First-principles data

Measurements on PdSi (Pnma) find a volume of 14.51 Å³/atom (diffraction). When MnP-type PdSi in Pnma is calculated with AM05, the volume per atom is 14.5 Å^3/atom.

When Zn5S3Se2 in R3m (at 3 GPa) is calculated with PBEsol, the hole effective mass (harmonic mean over directions) is 0.335 m₀.

We ran PBE+U on S₃SeZn₄ in P4̄3m (at 15 GPa) and found that its volume per atom is 18.0 Å^3/atom.

We ran SevenNet-0 (machine-learned potential) on Ta5ZrC3Si3 in Cm and found that its B_0 is 195 GPa.

When PdNiGeSi in Pm is calculated with PBE, the a-axis lattice constant is 5.662 Å, the cell length b is 3.351 Å, the cell parameter along the c axis is 6.060 Å, the mass density is 7.679 g/cm³, the avg. NN distance r_NN is 2.388 Å and the conventional unit cell angle β is 90.53 degrees.

We ran PBEsol on HfO₆Zr₂ in I4/mmm (at 3 GPa) and found that its volume per atom is 10.6 Å^3/atom.

We ran PBE+U on Mn₂NiO₆Sr in C2/m and found that its volume per atom is 11.2 Å^3/atom.

We ran PBEsol on a 2D sheet of BiFS₂Sr and found that its a-axis lattice constant is 3.993 Å, its avg. NN distance r_NN is 2.544 Å and its thickness between the outermost atoms is 10.88 Å.